Calculated properties

compound  symmetry  system  theory  remark  volume [Å³ per atom]  experiment
YSc2N3  P4/mmm  -0.75% biaxial strain in the (100) plane  PET-MAD-S 1.6 (machine-learned potential)  -  12.4  -
tungsten mononitride  P6_3/mmc, hexagonal  -  PBEsol  -  10.0  WN (P-6m2): volume 10.23 Å³/atom (diffraction)
K2TaCl6  Fm-3m  -  PBEsol  -  25.9  volume 27.72 Å³/atom (293 K, diffraction)
InGa3O6  Cm, monoclinic  (001) in-plane biaxial strain of +1%  PET-OMAD-S+D3(BJ) (machine-learned potential)  -  11.4  -
In6P4SbAs  Pm  -  PET-MAD-S 1.6+D3(BJ) (machine-learned potential)  -  27.1  -
Ti3Al5  Pmmm, orthorhombic  (010) in-plane biaxial strain of +1%  PET-MAD-S 1.6 (machine-learned potential)  -  16.0  -
Sr3Mn2O8  R-3m  -  PBEsol  -  13.5  -
bcc gold  -  -  vdW-DF-cx  -  17.2  Au (Fm-3m): volume 16.96 Å³/atom (diffraction)
wurtzite mercuric selenide  P6_3mc, hexagonal  -  PET-OMat-S (machine-learned potential)  -  30.9  HgSe (F-43m): volume 27.98 Å³/atom (diffraction)
GaIn2As3  Cmcm, orthorhombic  pressurized to 6 GPa  MACE-MPA-0 (machine-learned potential)  -  20.5  -
Mo2ReS6  P3m1, trigonal  pressurized to 2 GPa  PBE+D3(BJ)  -  16.5  -
zirconium(IV) sulfide  P-3m1, trigonal  -  PBE+D3(BJ)  -  21.7  -
GeSiO4  I-4, tetragonal  -  PBEsol  -  15.5  -
CoNiO2  P2/m  +2.4% biaxial strain in the (001) plane  SevenNet-l3i5 (machine-learned potential)  doubtful: it relaxed to a cell whose proportions differ from the given one's by over 8%  9.9  -
B2 ruthenium monoaluminide  -  -1.6% axial strain in the [001] direction  PBE  -  13.5  unstrained RuAl (Pm-3m): volume 13.39 Å³/atom (diffraction)
α-calcium difluoride  -  (001) in-plane biaxial strain of -1%  PET-MAD-S 1.6+D3(BJ) (machine-learned potential)  -  13.2  unstrained CaF2 (Fm-3m): volume 13.59 Å³/atom (298 K, diffraction)
KNaH4N2  Pm, monoclinic  pressurized to 1.5 GPa  PET-OMat-S (machine-learned potential)  -  11.6  -
YSi2NbO8  I-4, tetragonal  -  PBEsol  -  9.9  -
FeCo2Mn  Pmmm, orthorhombic  -  PET-OMat-S (machine-learned potential)  -  10.6  -
tetragonal BaTiO3  P4mm  -3% uniaxial strain along [001]  rigid-ion Morse (force field)  doubtful  12.7  unstrained BaTiO3 (P4mm): volume 12.86 Å³/atom (diffraction)
InGaAs2  P3m1  -  GFN1-xTB (tight binding)  -  25.2  -
HfTiVN3  P-3m1, trigonal  ordered, space group P-3m1, 0% unlike pairs  r2SCAN  -  10.0  -
antiperovskite Co3InN  -  -2% axial strain in the [111] direction  RPBE  -  11.6  -
LaPd2As2  I4/mmm, tetragonal  -  r2SCAN  -  19.6  -